Computed values

MACE-MPA-0 (machine-learned potential) predicts that Be [P6₃/mmc, no. 194] has an average volume per atom of 7.8 Å^3/atom. Experimentally, it has a volume of 8.11 Å³/atom (diffraction).
LDA+U predicts that spinel CaCr₂O₄ (FM state) has a highest spin magnetic moment among all atomic sites of 2.915 μB. Measurements on CaCr2O4 (Pnma) find an ordered moment of 2.88 μB (for Cr, 1.5 K, neutron powder diffraction).